{"formula": "ordered ScSi₀.₅Ge₀.₅Se₃", "sg": "#146", "case": "-3% biaxial strain in the (0001) plane", "xc": "PBE0", "calculated energy gap [eV]": 2.36}
{"formula": "TaMo₅", "sg": "#65", "case": "at 5 GPa", "xc": "DFT-HSE06", "near-Fermi-level density of states (DOS, window half-width ≈ 0.2 eV) [states/eV per atom]": 0.413}
{"formula": "SrAuSi", "sg": "#51", "xc": "optPBE-vdW", "remark": "doubtful", "near-Fermi-level density of states (DOS, window half-width ≈ 0.2 eV) [states/eV per atom]": 0.339}
{"formula": "CsInSe₂", "sg": "#119", "xc": "DFT-PBEsol", "K_0 [GPa]": 30}
{"formula": "Mo2RuAl", "sg": "P4mm", "xc": "DFT-PBEsol", "resistivity–mean free path product in the basal plane [10⁻¹⁶ Ω m²]": 9.693, "ρ_0λ along c [10⁻¹⁶ Ω m²]": 14.12}
{"formula": "GeTe", "sg": "Cmcm", "xc": "vdW-DF-C09", "near-Fermi-level density of states (DOS, window half-width ≈ 0.2 eV) [states/eV per atom]": 0.234, "average Fermi velocity [10⁵ m/s]": 4.849}
{"formula": "ordered Zr₀.₇₅Ti₀.₂₅N", "sg": "#25", "xc": "DFT-PBEsol", "electron-phonon coupling constant λ": 0.346, "electronic mean free path at T = 300 K [nm]": 9.171}
{"formula": "ordered Cd₀.₇₅Zn₀.₂₅Te", "sg": "#38", "xc": "DFT-HSE06", "maximum distance from Te to its first-shell neighbors [angstrom]": 2.853}
{"formula": "ZrTiCu", "sg": "#129", "xc": "DFT-r2SCAN", "ρ_0λ along c [10⁻¹⁶ Ω m²]": 23.43}
{"formula": "In2AlP2As", "sg": "I-4m2", "case": "on the lattice of Ga2AlP2As", "xc": "DFT-PBEsol", "calculated direct band gap [eV]": 1.472}
{"formula": "vacancy-ordered double perovskite Rb₂SnCl₆", "case": "+1% uniaxial strain along [001]", "xc": "GW (G0W0@HSE06)", "calculated energy gap [eV]": 5.64, "lab value": "unstrained Rb2SnCl6 (Fm-3m): optical gap 4.42 eV (powder, diffuse reflectance)"}
{"formula": "beta-cristobalite SiO2", "sg": "I-42d", "xc": "DFT-r2SCAN", "C44 [GPa]": 24.56, "maximum zone-centre vibrational frequency of the computational cell [cm-1]": 1137, "VRH Poisson's ratio": 0.034, "polycrystalline longitudinal sound velocity [km s⁻¹]": 5.526, "aggregate shear-wave velocity V_S [km s⁻¹]": 3.838, "Debye temperature Θ_D from the average sound velocity [K]": 503.6, "lab value": "SiO2 (P3121): Debye temperature 567 K (from elastic constants, from Voigt-Reuss-Hill speeds of measured elastic constants); SiO2 (amorphous): Poisson's ratio 0.17 (glass), transverse speed of sound 3.76 km/s; SiO2 (α-quartz, P3121): longitudinal speed of sound 6.05 km/s (298 K)"}